DFT results

## TiSnF₆ (titanium tin fluoride) (space group R3̄, no. 148)
r2SCAN+U results
formation energy: -3.1 eV atom⁻¹

## Ga₂CrS₄ (gallium chromium sulfide) (space group C2/m, no. 12)
DFT-HSE06 results
calculated band gap: 0.9 eV

## intermetallic CrIr₃ZnGa (space group P4/nmm, no. 129)
DFT-r2SCAN results
largest atom-resolved magnetic moment: 2.53 Bohr magnetons
magnetic polarization J: 0.00 T
magnitude of the spin polarization at the Fermi level: 0.0 %
energetic preference for ferromagnetism over the lowest-lying alternative ordering: -37 meV per magnetic atom

## Lu3GaO6 (space group Cmc21)
DFT (LDA) results
ρ: 9.58 g/cm³

## CuInP₂Se₆ (space group P3̄1c, no. 163)
r2SCAN+rVV10 results
formation energy: -0.3 eV atom⁻¹

## LaIrH₆ (lanthanum iridium hydride) (space group R3̄m, no. 166)
DFT-HSE06 results
calculated smallest direct gap: 3.30 eV
calculated Eg (with SOC): 3.14 eV

## GdRu₃B₂ (gadolinium ruthenium boride) (space group P6/mmm, no. 191)
DFT-r2SCAN results
bulk modulus B: 230 GPa

## Eu₂MgPBr₃ (space group P3̄m1, no. 164)
r2SCAN+rVV10 results
ρ: 4.70 g/cm³
E_compound − E_competing phases: 48 meV per atom
cohesive energy per atom: 3.95 eV atom⁻¹

## ScHfW₆N₂ (scandium hafnium tungsten nitride) (space group P4mm, no. 99)
DFT-r2SCAN results
volume per atom: 14 Å^3/atom

## GdPtSn (space group Pnma)
DFT-r2SCAN results
volume per atom: 22 Å^3/atom

## CaEuAs2 (space group P-6m2)
DFT-r2SCAN results
formation energy: -1.3 eV atom⁻¹

## CsNaZrS₃ (cesium sodium zirconium sulfide) (space group Cmcm, no. 63)
DFT-HSE06 results
calculated band gap: 2.7 eV

## Mn₃O₅ (manganese oxide) (space group P1̄, no. 2)
r2SCAN+U results
ρ: 4.75 g/cm³

## NbFeCo4Al2 (space group P4/mmm)
DFT-r2SCAN results
largest atom-resolved magnetic moment: 3.08 Bohr magnetons
magnetic polarization J: 0.00 T
magnitude of the spin polarization at the Fermi level: 0.0 %
energetic preference for ferromagnetism over the lowest-lying alternative ordering: -7 meV per magnetic atom

## EuB3C3 (space group Pm-3n)
DFT-PBE results
largest atom-resolved magnetic moment: 6.42 Bohr magnetons
magnetic polarization J: 1.30 T
magnitude of the spin polarization at the Fermi level: 86 %
energetic preference for ferromagnetism over the lowest-lying alternative ordering: 5 meV per magnetic atom

## Y₂O₂Te (space group I4/mmm, no. 139)
r2SCAN+rVV10 results
magnetization M: 0.0 μB/atom

## NiMn₂Cr₂Se₆ (nickel manganese chromium selenide) (space group P3̄m1, no. 164)
r2SCAN+rVV10 results
formation energy: -0.7 eV atom⁻¹

## TlPb3Se4 (space group Pm-3m)
DFT-r2SCAN results
magnetization M: 0.0 μB/atom

## OsC₂O₂I₂ (space group C2/c, no. 15)
r2SCAN+D3 results
ρ: 5.05 g/cm³

## PbEu₂SnTe₄ (lead europium tin telluride) (space group P4/mmm, no. 123)
r2SCAN+U, with Eu²⁺ and U = 5 eV results
energy position of the first unoccupied 4f state from r²SCAN+U: 9.2 eV
r2SCAN+U energy of the highest occupied 4f state: -1.1 eV

## BaSrTi₂O₆ (barium strontium titanium oxide) (space group R3m, no. 160)
DFT-r2SCAN results
formation energy: -3.4 eV atom⁻¹

## Fe₄HfN₅ (iron hafnium nitride) (space group I4̄, no. 82)
DFT-r2SCAN results
largest atom-resolved magnetic moment: 3.18 Bohr magnetons
magnetic polarization J: 0.00 T
magnitude of the spin polarization at the Fermi level: 0.0 %
energetic preference for ferromagnetism over the lowest-lying alternative ordering: -494.3 meV per magnetic atom

## RbNaCu₆S₄ (rubidium sodium copper sulfide) (space group Cmcm, no. 63)
DFT-r2SCAN results
magnetization M: 0.0 μB/atom

## SrLuCuTe₃ (strontium lutetium copper telluride) (space group Cmcm, no. 63)
r2SCAN+rVV10 results
ρ: 6.87 g/cm³
E_compound − E_competing phases: -11 meV per atom
cohesive energy per atom: 4.39 eV atom⁻¹

## CsCdBr3 (space group Imma)
DD-r2SCANH with spin-orbit coupling results
calculated band gap: 3.1 eV
expt.: CsCdBr3 (P63/mmc): optical gap = 4.1 eV (experimental value quoted from earlier work)

## Er2O2Se (space group P-3m1)
DFT-PBE results
formation energy: -3.1 eV atom⁻¹

## Cs3Sn2Br9 (space group P3m1)
DFT-HSE06 results
calculated band gap: 1.2 eV

## intermetallic GdMg₆Pt₃ (space group P6₃/m, no. 176)
DFT-r2SCAN results
largest atom-resolved magnetic moment: 7.12 Bohr magnetons
magnetic polarization J: 0.00 T
magnitude of the spin polarization at the Fermi level: 0.0 %
energetic preference for ferromagnetism over the lowest-lying alternative ordering: -5 meV per magnetic atom

## Ba₂AcBiO₆ (barium actinium bismuth oxide) (space group Fm3̄m, no. 225)
DFT-HSE06 results
calculated smallest direct gap: 4.06 eV

## Ba2MgTeO6 (space group Fm-3m)
HSEsol results
volume per atom: 13 Å^3/atom

## Rh₂GeTe₂ (space group P3̄m1, no. 164)
r2SCAN+rVV10 results
ρ: 8.37 g/cm³
E_compound − E_competing phases: 182 meV per atom
cohesive energy per atom: 4.48 eV atom⁻¹
density of states at the Fermi level: 0.52 per eV per atom

## TlSiI₃ (space group Pna2₁, no. 33)
r2SCAN+rVV10 results
ρ: 5.46 g/cm³
E_compound − E_competing phases: 170 meV per atom
cohesive energy per atom: 2.64 eV atom⁻¹